Computed values

ordered Cd$_{0.5}$Zn$_{0.5}$O (P3m1, no. 156) / PET-OMat-S (machine-learned potential) / volume: 14.6 Å³/atom
TlInN$_{2}$ (Cm, no. 8), +3% shear strain between [001] and [010] / PET-OMAD-S (machine-learned potential) / strain energy: 1.909 meV/atom / shear stress component: 1.244 GPa
La2MnZn4Pb (Cmcm) / GGA-PBE / lattice parameter a: 4.557 Å / b lattice parameter: 16.96 Å / lattice parameter c: 9.309 Å
ordered Sn$_{0.5}$Ge$_{0.25}$Si$_{0.25}$ (Pm, no. 6) / rev-vdW-DF2 / formation enthalpy: 0.10 eV atom⁻¹
indium gallium aluminum nitride InGaAl2N4 (P1) / PBE0@PBE / calculated energy gap: 3.58 eV
LaBiAl$_{2}$O$_{6}$ (P4/nbm, no. 125) / GGA-PBEsol / lattice parameter a: 5.317 Å / lattice parameter c: 7.593 Å / mass density: 7.703 g cm⁻³ / mean nearest-neighbour (NN) spacing: 2.013 Å
vacancy-ordered double perovskite rubidium hexachlorostannate(IV) (Fm-3m, no. 225), -3% uniaxial strain along [110] / r²SCAN / strain energy: 2.040 meV/atom / axial stress under uniaxial loading (tensile positive): -0.797 GPa
trigermanium tetranitride (P31c, no. 159) / PET-OMat-S+D3(BJ) (machine-learned potential) / volume: 12.5 Å³/atom
ThNi$_{2}$ (Fd-3m, no. 227) / GGA-PBEsol / volume: 15.6 Å³/atom [experiment: ThNi2 (P6/mmm): volume = 17.47 Å³/atom (diffraction)]
MoAg (Cmmm, no. 65) / GGA-PBEsol / lattice parameter a: 3.701 Å / b lattice parameter: 3.759 Å / lattice parameter c: 4.514 Å / mass density: 10.78 g cm⁻³ / mean nearest-neighbour (NN) spacing: 2.638 Å / minimum first-shell coordination distance d$_{min}$ of Ag: 2.638 Å
chalcopyrite MgSiP2 (I-42d), +0.8% uniaxial strain along [001] / GGA-PBEsol (remark: without LO-TO splitting) / ω$_{max}$(Γ): 478 1/cm
Ag$_{9}$InGaBi (P3m1, no. 156) / PET-OMAD-S (machine-learned potential) / volume: 18.0 Å³/atom